Simulation summary

Compound & Space group & System & Theory & Remark & Result & lab value \\
\hline
BiTaTe$_{4}$ & P$\bar{6}$m2, no. 187 & -0.75% [11$\bar{2}$0] uniaxial strain & rev-vdW-DF2 & - & lattice constant c 14.72 Å; ρ 8.339 g cm⁻³; ⟨d$_{NN}$⟩ 2.977 Å; minimum first-shell coordination distance d$_{min}$ of Bi 3.135 Å; distance from bismuth to the furthest atom in its first coordination sphere 3.138 Å; mean transverse normal strain 0.183 % & - \\
BaO$_{9}$Ru$_{3}$Sr$_{2}$ & P4/mmm, no. 123 & biaxially strained by +0.5% in the (100) plane & DFT (PBEsol) & - & lattice constant c 11.89 Å; ρ 6.856 g cm⁻³; ⟨d$_{NN}$⟩ 2.125 Å; minimum first-shell coordination distance d$_{min}$ of Sr 2.739 Å; distance from strontium to the furthest atom in its first coordination sphere 2.783 Å; lattice strain Δd/d$_{0}$ of the (100) planes -0.317 % & - \\
Ti3Mo3Co7 & R3m & -1.5% biaxial strain in the (11-20) plane & DFT (PBEsol) & - & lattice constant c 24.66 Å; ρ 8.950 g cm⁻³; ⟨d$_{NN}$⟩ 2.408 Å; minimum first-shell coordination distance d$_{min}$ of Co 2.316 Å; distance from cobalt to the furthest atom in its first coordination sphere 2.851 Å; lattice strain Δd/d$_{0}$ of the (11$\bar{2}$0) planes 1.124 % & - \\
potassium niobate & P4mm, no. 99 & biaxially strained by -2.4% in the (001) plane & DFT (PBE) & doubtful & lattice constant c 4.962 Å & unstrained KNbO3 (tetragonal, P4mm): a = 3.997, c = 4.063 Å \\
Rb3NbO8 & I-42m & -1.5% biaxial strain in the (100) plane & r2SCAN meta-GGA & - & lattice constant c 7.851 Å; ρ 4.034 g cm⁻³; ⟨d$_{NN}$⟩ 1.860 Å; minimum first-shell coordination distance d$_{min}$ of O 1.496 Å; distance from oxygen to the furthest atom in its first coordination sphere 1.496 Å & unstrained Rb3NbO8 (I-42m): a = 7.061, c = 8.063 Å (single crystal, single-crystal X-ray diffraction) \\
N$_{2}$TaW & P$\bar{6}$m2, no. 187 & biaxially strained by -1.5% in the (10$\bar{1}$0) plane & DFT (PBEsol) & - & lattice constant c 5.657 Å; ρ 16.05 g cm⁻³; ⟨d$_{NN}$⟩ 2.172 Å; minimum first-shell coordination distance d$_{min}$ of N 2.165 Å; distance from nitrogen to the furthest atom in its first coordination sphere 2.201 Å; lattice strain Δd/d$_{0}$ of the (10$\bar{1}$0) planes 1.061 % & - \\
Ta$_{3}$V$_{3}$GaGe & #146 & -1.5% biaxial strain in the (10-10) plane & DFT (PBEsol) & - & lattice constant c 8.326 Å; ρ 11.71 g cm⁻³; ⟨d$_{NN}$⟩ 2.513 Å; minimum first-shell coordination distance d$_{min}$ of V 2.432 Å; distance from vanadium to the furthest atom in its first coordination sphere 3.264 Å; lattice strain Δd/d$_{0}$ of the (10$\bar{1}$0) planes 1.838 % & - \\
Li4SnCO6 & C2 & at 16 GPa & r2SCAN meta-GGA & - & lattice constant c 5.352 Å; ρ 3.952 g cm⁻³; ⟨d$_{NN}$⟩ 1.635 Å; ⟨d⟩ from the Sn site to its 3 NNs 1.901 Å & - \\
rutile SnO2 & P42/mnm & -0.75% uniaxial strain along [100] & DFT (PBEsol) & - & lattice constant c 3.209 Å; ρ 6.898 g cm⁻³; ⟨d$_{NN}$⟩ 2.060 Å; minimum first-shell coordination distance d$_{min}$ of O 2.060 Å; distance from oxygen to the furthest atom in its first coordination sphere 2.067 Å; mean transverse normal strain 0.287 % & unstrained SnO2 (cassiterite, P42/mnm): density = 7 g/cm³ (synthetic); unstrained SnO2 (rutile, P42/mnm): a = 4.74, c = 3.19 Å \\
AgAu$_{2}$N & P4/mmm, no. 123 & biaxially strained by -0.5% in the (001) plane & DFT (PBEsol) & - & lattice constant c 4.345 Å; ρ 11.36 g cm⁻³; ⟨d$_{NN}$⟩ 2.105 Å; distance from nitrogen to the furthest atom in its first coordination sphere 2.173 Å; lattice strain Δd/d$_{0}$ of the (001) planes 0.321 % & - \\
Al$_{2}$GaIn$_{4}$P$_{7}$ & R3m, no. 160 & -3% [11$\bar{2}$0] uniaxial strain & DFT (PBE) & - & lattice constant c 70.41 Å; ρ 4.020 g cm⁻³; ⟨d$_{NN}$⟩ 2.445 Å; minimum first-shell coordination distance d$_{min}$ of P 2.368 Å; distance from phosphorus to the furthest atom in its first coordination sphere 2.580 Å; mean transverse normal strain 0.749 % & - \\
Br$_{3}$ClNa$_{2}$Pd & Amm2, no. 38 & - & DFT (PBEsol) & doubtful & lattice constant c 10.30 Å & - \\
InO$_{6}$ScY$_{2}$ & R3, no. 146 & biaxially strained by -1% in the (10$\bar{1}$0) plane & DFT (PBEsol) & - & lattice constant c 14.39 Å; ρ 5.560 g cm⁻³; ⟨d$_{NN}$⟩ 2.114 Å; minimum first-shell coordination distance d$_{min}$ of In 2.120 Å; distance from indium to the furthest atom in its first coordination sphere 2.269 Å; lattice strain Δd/d$_{0}$ of the (10$\bar{1}$0) planes 0.911 % & - \\
Hg-1223 (Ba$_{2}$Ca$_{2}$Cu$_{3}$HgO$_{8}$) & - & +1.6% [100] uniaxial strain & DFT (PBEsol) & - & lattice constant c 15.84 Å; ρ 6.173 g cm⁻³; ⟨d$_{NN}$⟩ 2.095 Å; minimum first-shell coordination distance d$_{min}$ of Ca 2.449 Å; distance from calcium to the furthest atom in its first coordination sphere 2.506 Å; mean transverse normal strain -0.475 % & unstrained Ba2Ca2Cu3HgO8 (Hg-1223, P4/mmm): c = 15.85 Å (ceramic) \\
N$_{4}$PSc$_{5}$ & R$\bar{3}$m, no. 166 & biaxially strained by +4.5% in the (11$\bar{2}$0) plane & DFT (PBE) & - & lattice constant c 43.68 Å; ρ 3.835 g cm⁻³; ⟨d$_{NN}$⟩ 2.281 Å; minimum first-shell coordination distance d$_{min}$ of P 2.739 Å; distance from phosphorus to the furthest atom in its first coordination sphere 2.766 Å; lattice strain Δd/d$_{0}$ of the (11$\bar{2}$0) planes -2.572 % & - \\
ordered SrHf$_{0.5}$Ti$_{0.5}$O$_{3}$ & I4/m, no. 87 & biaxially strained by +2.4% in the (110) plane & DFT (PBEsol) & - & lattice constant c 8.235 Å; ρ 6.328 g cm⁻³; ⟨d$_{NN}$⟩ 2.117 Å; minimum first-shell coordination distance d$_{min}$ of Hf 2.045 Å; distance from hafnium to the furthest atom in its first coordination sphere 2.098 Å; lattice strain Δd/d$_{0}$ of the (110) planes -1.271 % & - \\